First-principles data

- BaCdBiSb in I4/mmm: r2SCAN net magnetic moment 0.00 μB per atom
- monoclinic Li₃RuO₄ in P2/c, bands: r2scan: r2SCAN width W of the frontier d bands 1.30 eV, strongest hopping in the frontier d bands 0.202 eV, spread of the frontier d orbitals' levels 0.13 eV
- CaGaGeH in P3m1: r2SCANh calculated band gap 1.12 eV
- orthorhombic Al₂VO₃(OH)₃ in Pnma: r2SCAN+U+rVV10 (remark: the magnetic order is undecided) net magnetic moment 0.00 μB per atom
- BaCuScS3 in P21/m: HSEsol calculated band gap 1.37 eV [experiment: BaCuScS3 (Cmcm): band gap 2.06 eV (powder, diffuse reflection spectroscopy)]
- wolframite-type magnesium tungsten oxide: r2SCAN volume 10.9 Å³ per atom [experiment: volume 11.00 Å³/atom (diffraction)]
- orthorhombic La₂GaGe₂ in Cmcm: r2SCAN density 6.56 g/cm³, cohesive energy 4.54 eV/atom, states at Fermi level 0.42 per eV per atom
- orthorhombic EuRhSb in Pnma: r2SCAN largest atomic moment 6.72 μB, magnetisation 0.00 T, size of the spin polarisation at Fermi level 0.0 %, lead of parallel spins over the best other order -3 meV per magnetic atom